LDA (VWN) gives NbFePt2 in P4/mmm, tetragonal (same cell size and shape as NbZnPt2) an average DOS within approximately ±0.2 eV of the Fermi level of 0.871 states/eV per atom, a ⟨vF⟩ of 2.117 10⁵ m/s, a spin polarization around the Fermi energy of -71.78 % and a largest single-site spin moment (m_max) of 1.673 μ_B.

MS1 predicts that Sr2Ru4Si2AsP in Amm2, orthorhombic has a formation energy from the elements of -0.67 eV/atom.

DFT (PBEsol) gives Cs2NbOF5 in I4mm, tetragonal a Hill shear modulus of 4.94 GPa, a Hill Young's modulus EH of 13.25 GPa, an elastic constant C11 of 20.95 GPa, an elastic constant C12 of 11.61 GPa and an elastic constant C13 of 10.08 GPa.

MS1 predicts that Lu6SeS12 in R-3, rhombohedral (remark: doubtful) has an average DOS within approximately ±0.4 eV of the Fermi level of 0.105 states/eV per atom.

DFT (PBEsol) gives Mg2CdO3 in P-3m1 (-0.8% biaxial strain in the (10-10) plane) a calculated minimum direct band gap of 2.223 eV.

In the lab, unstrained RuAs2 (Pnnm) shows a band gap of 0.8 eV. DFT-LDA gives marcasite-type RuAs2 in Pnnm (+3% uniaxial strain along [001], other dimensions held) a calculated band gap Eg of 0.39 eV.

HSE06 hybrid DFT predicts that K2NiF4-type C2S (+1.6% uniaxial deformation along [110]) has a calculated band gap Eg of 6.18 eV.

HSE06 hybrid DFT predicts that LiCuInAlTe4 in I-4, tetragonal has a D_calc of 4.981 g/cc, an average nearest-neighbor distance ⟨dNN⟩ of 2.665 Å, a lattice parameter along the a axis of 6.220 Å, a c-axis lattice parameter of 12.46 Å, an average nearest-neighbor distance around Cu (CN = 4) of 2.634 Å and an average nearest-neighbor distance around Li (CN = 4) of 2.713 Å.

As measured, HfO2 (P21/c) has a volume of 11.53 Å³/atom (diffraction). PET-OMAD-S+D3(BJ) (machine-learned potential) predicts that anatase hafnium dioxide has a cell volume per atom of 13.6 A^3/atom.

HSE06 hybrid DFT predicts that Sc2GeTe in R3m, rhombohedral (remark: doubtful: it includes the strain energy of another functional's geometry) has a formation energy from the elements of -1.11 eV/atom.

WC predicts that Zr2Ti2PbP in I4mm, tetragonal has an average DOS within approximately ±0.2 eV of the Fermi level of 0.868 states/eV per atom.

DFT (PBEsol) gives CaMgSF2 in P4mm, tetragonal a formation energy from the elements of -2.93 eV/atom.

evGW@r2SCAN gives B3NP2 in Imm2, orthorhombic (uniaxial strain ∥ [001]: +3.6%, transverse dimensions constant) a calculated band gap Eg of 1.82 eV.

DFT-LDA predicts that HfTi2GeO8 in Imm2, orthorhombic (same cell size and shape as HfSn2GeO8) has a calculated band gap Eg of 1.16 eV.

HSE06 hybrid DFT gives SrAgSn3 in I4mm a cell volume per atom of 28.3 A^3/atom.

HSE06 hybrid DFT gives CsScC2S6 in R-3, rhombohedral a calculated minimum direct band gap of 2.233 eV.

WC predicts that LaCuO3 in R-3c has a calculated band gap Eg of 0.00 eV.

r2SCAN meta-GGA predicts that FeAu5 in Cmmm (remark: without LO-TO splitting) has a maximum zone-center phonon frequency (no LO-TO splitting) of 162 1/cm.

rVV10 gives VSn2S5Se in P3m1 (on the lattice of ZrSn2S5Se) a lowest Γ-point phonon frequency excluding acoustic modes (imaginary reported as negative) of -128.5 1/cm.

r2SCAN meta-GGA gives Mg2Rh2P in P4/mbm, tetragonal an average DOS within approximately ±0.2 eV of the Fermi level of 0.432 states/eV per atom.

GFN1-xTB (tight binding) predicts that Pt7Ag in Fm-3m, cubic has a B0 of 185 GPa.

r2SCAN meta-GGA gives α-oxygen (O) (under an applied pressure of 1.5 GPa) a magnetic moment per atom of 1.00 μB per atom.

DFT-LDA predicts that TiO2(B) in C2/m (+1.5% uniaxial strain along [001]) has a strain energy of 1.763 meV atom⁻¹ and a tension-positive uniaxial stress of 3.253 GPa.

r2SCAN meta-GGA predicts that VMo3N4 in P-6m2, hexagonal (strained +1.2% in shear between [0001] and [1-100]) has an electron-phonon coupling constant λ of 0.960 and an electron mean free path at 300 K of 3.409 nm.